{"formula": "B₆P₅As", "sg": "Cm, #8", "xc": "r2SCAN", "formation energy [eV atom⁻¹]": -0.42}
{"formula": "Sr₂HfTiO₆", "sg": "I4/m, #87", "case": "+3% biaxial strain in the (110) plane", "xc": "PBEsol+U", "strain energy [meV atom⁻¹]": 25.94, "⟨σ∥⟩ (tension positive) [GPa]": 10.22}
{"formula": "ordered Ge₀.₇₅Si₀.₂₅O₂", "sg": "Immm, #71", "case": "-1.2% uniaxial strain along [100]", "xc": "LDA", "CBM effective mass [m_0]": 0.32}
{"formula": "Fe₃Ni₂", "sg": "P4/mmm, #123", "case": "+1.5% biaxial strain in the (100) plane", "xc": "PET-OMat-S (machine-learned potential)", "strain energy [meV atom⁻¹]": 6.089, "⟨σ∥⟩ (tension positive) [GPa]": 5.642}
{"formula": "Fe₃C₂", "sg": "I4/mmm, #139", "case": "+1.5% biaxial strain in the (001) plane", "xc": "PBE", "cell volume per atom [Å³ per atom]": 9.4}
{"formula": "Li₄MgCdO₄", "sg": "C2/m, #12", "xc": "PBEsol", "volumetric mass density [g/cc]": 3.472, "average nearest-neighbor distance [angstrom]": 1.971, "cell parameter a [angstrom]": 10.42, "unit-cell edge length b [angstrom]": 3.587, "c-axis lattice parameter [angstrom]": 6.126, "lattice parameter β (conventional cell) [°]": 107.3}
{"formula": "Mn₂PtNiSb₂", "sg": "P6̄2m, #189", "xc": "PBEsol", "DOS within ~0.4 eV of EF [states/eV per atom]": 0.631, "spin polarization P close to the Fermi level [%]": -22.73, "largest local magnetic moment (spin contribution) [Bohr magnetons]": 3.582}
{"formula": "rock-salt LiCl", "case": "-1% biaxial strain in the (001) plane", "experiment": "unstrained LiCl (Fm-3m): band gap = 9.4 eV", "xc": "HSE06@PBE", "calculated minimum direct energy gap [eV]": 7.829}
{"formula": "Al5GaN6", "sg": "P31m", "xc": "PBEsol", "CBM effective mass [m_0]": 0.29}
{"formula": "SrZnOsO4", "sg": "I4mm", "case": "at 1.5 GPa", "xc": "PBEsol", "ΔV/V [%]": -0.988}
{"formula": "ordered CdS₀.₅Te₀.₅", "sg": "P3m1, #156", "xc": "PBE", "cell volume per atom [Å³ per atom]": 31.0}
{"formula": "Hf₂Ti₂CN₃", "sg": "Cm, #8", "case": "+0.8% biaxial strain in the (001) plane", "xc": "r2SCAN", "DOS within ~0.2 eV of EF [states/eV per atom]": 0.353, "strain energy [meV atom⁻¹]": 2.338, "⟨σ∥⟩ (tension positive) [GPa]": 4.488}
{"formula": "CoNiO₃", "sg": "R3̄, #148", "xc": "PBE+U", "cell parameter a [angstrom]": 4.913, "c-axis lattice parameter [angstrom]": 13.56}
{"formula": "ScLuO₃", "sg": "P3m1, #156", "case": "+1.6% biaxial strain in the (0001) plane", "xc": "LDA", "cell volume per atom [Å³ per atom]": 11.5}
{"formula": "Ge2TaAsTe5", "sg": "P3m1", "xc": "rev-vdW-DF2", "cell volume per atom [Å³ per atom]": 27.1}
{"formula": "NaAsF₄", "sg": "R3̄m, #166", "xc": "PBE", "harmonic average of the effective mass of holes over crystal directions [m_0]": 3.617, "GH [GPa]": 18.12, "aggregate Young's modulus Y (VRH) [GPa]": 49.20, "elastic stiffness coefficient c11 [GPa]": 93.56, "elastic stiffness coefficient c12 [GPa]": 65.22}
{"formula": "In2PAs", "sg": "P-4m2", "case": "-1% uniaxial strain along [001]", "xc": "LDA", "lowest optical-branch frequency at the BZ center (negative for an imaginary mode) [1/cm]": 56.15}
{"formula": "NiCu", "sg": "Cmmm, #65", "xc": "LDA", "remark": "doubtful: the k-mesh, or the interpolation on it, may be too coarse", "DOS within ~0.2 eV of EF [states/eV per atom]": 0.851, "⟨vF⟩ [10⁵ m/s]": 3.371}
{"formula": "CuCrS₂", "sg": "R3m, #160", "case": "+2% biaxial strain in the (0001) plane", "experiment": "unstrained CuCrS2 (R3m): volume = 16.35 Å³/atom (diffraction)", "xc": "PBEsol", "cell volume per atom [Å³ per atom]": 16.1}
{"formula": "Li₂Si₂O₅", "sg": "Ccc2, #37", "case": "+3% biaxial strain in the (001) plane", "experiment": "unstrained Li2Si2O5 (Ccc2): volume = 11.23 Å³/atom (293 K, diffraction)", "xc": "PBEsol", "cell volume per atom [Å³ per atom]": 11.9}
{"formula": "Sc4AlN5", "sg": "I4/mmm", "xc": "r2SCAN", "calculated minimum direct energy gap [eV]": 0.467}
{"formula": "PbSn", "sg": "R3̄m, #166", "case": "-3% biaxial strain in the (10-10) plane", "xc": "PBE", "remark": "without LO-TO splitting", "highest phonon wavenumber at q = 0 (without LO–TO splitting) [1/cm]": 86}
{"formula": "CdI2-type PtO₂", "experiment": "highest zone-centre phonon = 560 cm⁻¹ (α, Eg, highest of Raman-active modes only, Raman scattering)", "xc": "LDA", "remark": "without LO-TO splitting", "highest phonon wavenumber at q = 0 (without LO–TO splitting) [1/cm]": 578}
{"formula": "CsRbSn₂I₆", "sg": "P4/mmm, #123", "experiment": "Cs0.5Rb0.5SnI3 (alloy, Pnma): band gap = 1.5 eV (film, photoluminescence peak)", "xc": "r2SCAN", "calculated minimum direct energy gap [eV]": 0.614}